Simulation summary

According to r²SCAN, MgScRhPt (F-43m, No. 216) has a density of states within about 0.2 eV of the Fermi level of 0.451 states/eV per atom, a mean Fermi velocity of 4.173 10⁵ m/s, a shear modulus (Hill average) of 42.35 GPa, a Young's modulus (Hill average) of 115.6 GPa, an elastic constant C11 of 168.5 GPa and an elastic constant C12 of 130.6 GPa.
At the GGA-PBEsol level, MgIr2Pb2 (Pmmn, No. 59) shows a density of states within about 0.2 eV of the Fermi level of 0.449 states/eV per atom, a shear modulus (Hill average) of 41.95 GPa, a Young's modulus (Hill average) of 112.5 GPa, a Poisson's ratio (Hill average) of 0.341, a longitudinal speed of sound in a polycrystal of 3.580 km/s and a transverse speed of sound in a polycrystal of 1.757 km/s.
According to LDA, VCu6In (P4/mmm, No. 123) (on the lattice of VPd6In) has a density of states within about 0.2 eV of the Fermi level of 0.696 states/eV per atom, a spin polarisation near the Fermi level of 27.07 % and a largest spin moment on one atom of 1.679 μB.
According to SCAN, TaAsSe (P4/nmm, No. 129) has a density of states within about 0.2 eV of the Fermi level of 0.655 states/eV per atom.
At the GAM level, Ba2CoNiSb2 (P-6m2, No. 187) shows a density of states within about 0.2 eV of the Fermi level of 1.170 states/eV per atom, a spin polarisation near the Fermi level of -70.20 % and a largest spin moment on one atom of 1.723 μB.
At the LDA level, MgScIn6 (P4/mmm) shows a density of states within about 0.2 eV of the Fermi level of 0.594 states/eV per atom.
According to r²SCAN, NpCuPO (P4/nmm, No. 129) (+2.4% uniaxial strain along [001]) has a density of states within about 0.2 eV of the Fermi level of 0.943 states/eV per atom, a spin polarisation near the Fermi level of 87.97 %, a largest spin moment on one atom of 2.866 μB, an energy relative to the unstrained cell of 3.344 meV/atom and a uniaxial stress, positive in tension of 2.831 GPa.
At the HSE level, D019 Fe3Ge shows a density of states within about 0.2 eV of the Fermi level of 0.320 states/eV per atom, a spin polarisation near the Fermi level of -39.08 % and a largest spin moment on one atom of 3.095 μB. In experiments on it, the ordered moment is 2 μB (hexagonal kagome, Mn3Sn type, for Fe).
At the LDA level, URh5Al2 (I4/mmm, No. 139) shows a density of states within about 0.2 eV of the Fermi level of 0.737 states/eV per atom.
According to BLYP, a 2D sheet of VOCl has a density of states within about 0.2 eV of the Fermi level of 0.819 states/eV per atom, a spin polarisation near the Fermi level of 100 % and a largest spin moment on one atom of 1.525 μB.
According to GGA-PBEsol, Ti2Sn (P63/mmc) (+1.5% uniaxial strain along [11-20]) has a density of states within about 0.2 eV of the Fermi level of 0.622 states/eV per atom, an energy relative to the unstrained cell of 2.108 meV/atom and a uniaxial stress, positive in tension of 2.496 GPa.
At the r²SCAN level, Hf2NbMo3 (R-3m, No. 166) shows a density of states within about 0.2 eV of the Fermi level of 0.559 states/eV per atom, a shear modulus (Hill average) of 68.19 GPa, a Young's modulus (Hill average) of 182.8 GPa, an elastic constant C11 of 292.5 GPa, an elastic constant C12 of 152.6 GPa and an elastic constant C13 of 135.1 GPa.
At the OFR2 level, WC-type WN (+4.5% shear strain between [0001] and [1-100]) shows a density of states within about 0.2 eV of the Fermi level of 0.528 states/eV per atom, a mean Fermi velocity of 6.704 10⁵ m/s, an energy relative to the unstrained cell of 7.358 meV/atom and a shear stress of 5.022 GPa.
At the WC level, UPt4Cu (F-43m, No. 216) (remark: doubtful: the cells may be in different spin or electronic states, so their differences needn't come from the stated change) shows a density of states within about 0.2 eV of the Fermi level of 1.097 states/eV per atom.
According to GGA-PBEsol, Ag2HgPbS2Te2 (C2, No. 5) (-2% uniaxial strain along [010]) has a density of states within about 0.2 eV of the Fermi level of 0.251 states/eV per atom, an energy relative to the unstrained cell of 0.628 meV/atom and a uniaxial stress, positive in tension of -0.346 GPa.
At the LDA level, TaRhAu (I4mm, No. 107) shows a density of states within about 0.2 eV of the Fermi level of 0.586 states/eV per atom and a mean Fermi velocity of 3.630 10⁵ m/s.
At the HISS level, VCo4Al3 (P4/mmm, No. 123) (remark: doubtful: the cell isn't fully relaxed) shows a density of states within about 0.2 eV of the Fermi level of 0.375 states/eV per atom, a spin polarisation near the Fermi level of -16.35 % and a largest spin moment on one atom of 1.672 μB.
According to r²SCAN, ZrAgZn (P-62m, No. 189) (+2.4% shear strain between [0001] and [1-100]) has a density of states within about 0.2 eV of the Fermi level of 0.755 states/eV per atom, an energy relative to the unstrained cell of 1.516 meV/atom and a shear stress of 1.118 GPa.
At the HSE level, Zr2Te (P63/mmc) (on the lattice of Ti2Te) shows a density of states within about 0.2 eV of the Fermi level of 0.260 states/eV per atom, a shear modulus (Hill average) of 65.03 GPa, a Young's modulus (Hill average) of 176.6 GPa, an elastic constant C11 of 239.9 GPa, an elastic constant C12 of 165.3 GPa and an elastic constant C13 of 182.4 GPa.
At the r²SCAN level, PdCrS4 (P2/m, No. 10) shows a density of states within about 0.2 eV of the Fermi level of 0.400 states/eV per atom, a spin polarisation near the Fermi level of 39.15 % and a largest spin moment on one atom of 2.786 μB.
According to PBEsol+SOC, Lu2Mo2C3 (C2/m, No. 12) (-1.5% biaxial strain in the (001) plane) has a density of states within about 0.2 eV of the Fermi level of 0.304 states/eV per atom.
At the GGA-PBEsol level, Zr2IrCo3 (R-3m, No. 166) shows a density of states within about 0.2 eV of the Fermi level of 1.175 states/eV per atom.
According to optB88-vdW, Ti2ZrSiGe5 (C2, No. 5) has a density of states within about 0.2 eV of the Fermi level of 0.472 states/eV per atom.
At the r²SCAN level, Mg2HfBiO6 (R3) (-2.4% biaxial strain in the (0001) plane) shows a density of states within about 0.2 eV of the Fermi level of 0.479 states/eV per atom and a mean in-plane stress, positive in tension of -7.948 GPa.
According to GGA-PBEsol, Sr3Ga (P4/mmm, No. 123) has a density of states within about 0.2 eV of the Fermi level of 0.953 states/eV per atom and a mean Fermi velocity of 3.061 10⁵ m/s.
At the TASK level, U2Ni2In (P4/mbm) (+2.4% biaxial strain in the (001) plane) shows a density of states within about 0.2 eV of the Fermi level of 1.481 states/eV per atom, a spin polarisation near the Fermi level of 71.24 % and a largest spin moment on one atom of 2.236 μB.
According to GGA-PBEsol, cubic Laves phase YCo2 (Fd-3m, No. 227) (+0.8% biaxial strain in the (111) plane) has a density of states within about 0.2 eV of the Fermi level of 1.313 states/eV per atom, a spin polarisation near the Fermi level of -46.60 %, a largest spin moment on one atom of 1.067 μB, an energy relative to the unstrained cell of 0.826 meV/atom and a mean in-plane stress, positive in tension of 1.241 GPa.
At the r2SCAN+rVV10 level, CoNi3GeSi3 (R3, No. 146) (+3% biaxial strain in the (0001) plane, other dimensions held) shows a density of states within about 0.2 eV of the Fermi level of 0.355 states/eV per atom, an energy relative to the unstrained cell of 26.70 meV/atom and a mean in-plane stress, positive in tension of 11.71 GPa.
According to SG4, Ta3CoBi (P2_1/m, No. 11) (on the lattice of Zr3CoBi) has a density of states within about 0.2 eV of the Fermi level of 0.820 states/eV per atom.
According to WC, Mn (P63/mmc) (at 10 GPa, started as P63/mmc) has a density of states within about 0.2 eV of the Fermi level of 1.284 states/eV per atom.
At the HSE level, LuTe (P-6m2, No. 187) shows a density of states within about 0.2 eV of the Fermi level of 0.849 states/eV per atom and a mean Fermi velocity of 4.476 10⁵ m/s.
At the TPSS level, Ta2Co2Al (P4/mbm, No. 127) (+3% biaxial strain in the (001) plane) (remark: doubtful: the k-mesh, or the interpolation on it, may be too coarse) shows a density of states within about 0.2 eV of the Fermi level of 0.712 states/eV per atom.